Ag4Pb2S2Te3Se (P1) by r2SCAN => calculated band gap E$_g$ 0.00 eV
NbCu$_3$ (I4/mmm) by HSEsol => calculated band gap E$_g$ 0.00 eV
Ta$_3$VC$_2$ (Pm) by PBEsol => calculated band gap E$_g$ 0.00 eV
Ca$_2$ScTaO$_6$ (P4/mmm) by HSE06 => calculated band gap E$_g$ 4.50 eV
KAuTe$_2$ (P4/mbm), in the unit cell of KAuSe$_2$ by HSE06 => calculated band gap E$_g$ 0.70 eV
tetragonal strontium hafnium oxide (I4/mcm) by DD-RSH-CAM => calculated band gap E$_g$ 6.99 eV [measured: SrHfO3 (cubic perovskite, Pm-3m): band gap = 6.1 eV]
La$_6$LuScO$_2$ (Fm$\bar{3}$m), biaxial ε$_∥$ = -0.5%, (001) plane by rMS-RPBEl => calculated band gap E$_g$ 0.00 eV
CaNbNO2 (P4mm) by TASK => calculated band gap E$_g$ 2.86 eV [measured: CaNbNO2 (alloy, Pnma): band gap = 2.1 eV (optical absorption edge)]